Calculated properties

compound & space group & case & method & remark & result & experiment \\
\hline
alpha-germanium(II) telluride & R3m & - & LDA & - & G$_H$ 33.77 GPa; Young's modulus (Voigt–Reuss–Hill average) 80.97 GPa; C11 109.0 GPa; C12 20.59 GPa; C13 25.87 GPa & shear modulus = 20 GPa (resonant ultrasound spectroscopy at room temperature), Young's modulus = 50.9 GPa (resonant ultrasound spectroscopy at room temperature) \\
MnNiV$_2$O$_7$ & C2 & - & HSE06 & not the ground state & total magnetic moment per atom 0.64 Bohr magnetons per atom & - \\
CuAsF$_4$ & Cmmm & at 8 GPa & BLYP & - & average volume per atom 13.2 Å^3/atom & - \\
cubic barium metatitanate & - & - & GW (G₀W₀@LDA) & - & theoretical smallest direct gap 3.185 eV & band gap = 3.41 eV (thermal gap from high-temperature equilibrium conductivity (above 600 C), conductivity minimum vs PO2) \\
copper aluminium ditelluride & P3m1 & -0.5% biaxial strain in the (0001) plane & PBEsol & - & lowest optical phonon frequency at Γ (imaginary shown as negative) 33.12 cm-1 & - \\
NbWS4 & Cm & - & PBE+D3(BJ) & - & average volume per atom 17.7 Å^3/atom & - \\
InN & F-43m & - & HSE06 & - & theoretical band gap 0.37 eV & band gap = 0.61 eV (zincblende, direct) \\
Hf$_2$TiMoSi$_4$ & Pm & +2% biaxial strain in the (001) plane, other dimensions held & r2SCAN & - & mean NN distance 2.550 Å; shortest Mo nearest-neighbour distance 2.651 Å; longest Mo bond length in the first coordination shell 2.777 Å & - \\